Computed values

Na2CuF4 in P21/c by DFT-PBEsol => lattice constant a 3.302 Å, lattice constant b 9.216 Å, lattice constant c 5.631 Å, density 3.600 g/cm³, mean distance to the nearest neighbour 2.017 Å, β of the conventional cell 92.81 °; vs lab value: a = 3.267 Å (single crystal, single-crystal X-ray diffraction, on the paper's own axes)
LaScO3 in C2/m, -0.5% biaxial strain in the (100) plane by DFT (r2SCAN) => lattice constant a 13.63 Å, lattice constant b 3.872 Å, lattice constant c 6.158 Å, density 4.748 g/cm³, mean distance to the nearest neighbour 2.107 Å, shortest distance from Sc to its first shell of neighbours 1.994 Å; vs lab value: unstrained LaScO3 (perovskite, Pnma): density 5.786 g/cm³ (from unit-cell volume)
EuNi2As2 in I4/mmm, +0.8% (001) biaxial strain by DFT-PBE => lattice constant a 4.142 Å, lattice constant c 10.05 Å, density 8.075 g/cm³, mean distance to the nearest neighbour 2.546 Å, shortest distance from As to its first shell of neighbours 2.377 Å, longest distance from As to its first shell of neighbours 2.377 Å; vs lab value: unstrained EuNi2As2 (tetragonal ThCr2Si2-type, I4/mmm): a = 4.114, c = 10.091 Å (single crystal, 300 K, diffraction)
ordered In0.5Al0.5P in P-4m2, -1% strain applied along the [001] axis by DFT-PBEsol => lattice constant a 4.022 Å, lattice constant c 5.608 Å, density 3.729 g/cm³, mean distance to the nearest neighbour 2.418 Å, shortest distance from P to its first shell of neighbours 2.383 Å, longest distance from P to its first shell of neighbours 2.525 Å
Y2Al3BN6 in Cm by DFT-PBE => lattice constant a 12.27 Å, lattice constant b 3.172 Å, lattice constant c 7.683 Å, density 3.933 g/cm³, mean distance to the nearest neighbour 1.840 Å, β of the conventional cell 92.79 °
ordered Sn0.25Ge0.375Si0.375 in P3m1 by DFT-PBEsol => lattice constant a 4.085 Å, lattice constant c 13.48 Å, density 4.599 g/cm³, mean distance to the nearest neighbour 2.476 Å, shortest distance from Si to its first shell of neighbours 2.412 Å, longest distance from Si to its first shell of neighbours 2.607 Å
ordered Ga0.25Al0.75As0.25Sb0.75 in Cm, -2% (100) biaxial strain by DFT-PBEsol => lattice constant a 14.29 Å, lattice constant b 4.188 Å, lattice constant c 7.244 Å, density 4.594 g/cm³, mean distance to the nearest neighbour 2.542 Å, shortest distance from Al to its first shell of neighbours 2.470 Å
Pt7Ni in P2/m, -2% (001) biaxial strain by DFT-PBEsol => lattice constant a 4.644 Å, lattice constant b 2.690 Å, lattice constant c 9.271 Å, density 20.73 g/cm³, mean distance to the nearest neighbour 2.673 Å, shortest distance from Ni to its first shell of neighbours 2.670 Å